{"compound": "NbWSSe3", "space_group": "P3m1", "system": "+2% biaxial strain in the (0001) plane", "method": "GFN1-xTB (tight binding)", "average DOS within approximately ±0.2 eV of the Fermi level [states/eV per atom]": 0.820, "energy difference ΔE with respect to the unstrained lattice [meV per atom]": 7.378, "direction-averaged in-plane stress σ_ip (positive for tension) [GPa]": 3.078}
{"compound": "cubic tin(IV) nitride (Sn₃N₄)", "space_group": "I4̄3d", "method": "PBEsol", "remark": "without LO-TO splitting", "ω_max(Γ) [cm⁻¹]": 698}
{"compound": "trigonal titania (TiO₂)", "space_group": "P3₂21", "method": "rigid-ion Morse (force field)", "V/N [Å^3/atom]": 19.2, "experiment": "TiO2 (P42/mnm): volume 10.41 Å³/atom (diffraction)"}
{"compound": "Ge5SiN8", "space_group": "R-3m", "method": "PET-OMat-S (machine-learned potential)", "V/N [Å^3/atom]": 9.9}
{"compound": "tetragonal Al₃As₂Sb", "space_group": "I4̄m2", "method": "PBEsol", "remark": "doubtful", "CBM effective mass [mₑ]": 0.33}
{"compound": "GeSiO4", "space_group": "Cmmm", "system": "+2% biaxial strain in the (001) plane, other dimensions held", "method": "PBEsol", "⟨d_NN⟩ [Å]": 1.830, "minimum first-shell coordination distance d_min of Si [Å]": 1.805, "longest Si bond length in the first coordination shell [Å]": 1.847}
{"compound": "orthorhombic N₆Sc₅Y", "space_group": "Pmmm", "system": "+1.6% (001) biaxial strain", "method": "PET-MAD-S 1.6 (machine-learned potential)", "energy difference ΔE with respect to the unstrained lattice [meV per atom]": 7.966, "direction-averaged in-plane stress σ_ip (positive for tension) [GPa]": 6.537}
{"compound": "rutile hafnium dioxide", "method": "PBEsol", "incompressibility [GPa]": 227, "experiment": "HfO2 (PbCl2 type, Pnma): bulk modulus 340 GPa"}
{"compound": "tetragonal Ba₂GaO₆Ta", "space_group": "P4/mmm", "system": "-1.2% (100) biaxial strain", "method": "PBEsol", "remark": "doubtful", "longest Ga bond length in the first coordination shell [Å]": 2.077}
{"compound": "tetragonal hafnium titanate (HfTiO₄)", "space_group": "I4̄m2", "system": "at p = 10 GPa", "method": "PBE", "average high-frequency dielectric constant": 5.363, "directionally averaged long-wavelength refractive index": 2.316, "birefringence (n_e − n_o)": -0.157, "experiment": "HfTiO4 (orthorhombic, Pbcn): refractive index 2.08 (film, at 550 nm, as deposited, XPS Hf:Ti 0.48:0.52)"}
{"compound": "tetragonal BaO₆SrZr₂", "space_group": "P4/mmm", "method": "PBEsol", "total-energy difference E − E_Fm3̄m [meV per atom]": -2.68}
{"compound": "Pb3ZrSn2O9", "space_group": "P4/mmm", "method": "PBE", "remark": "doubtful: it includes the strain energy of another functional's geometry", "E_f [eV atom⁻¹]": -1.62}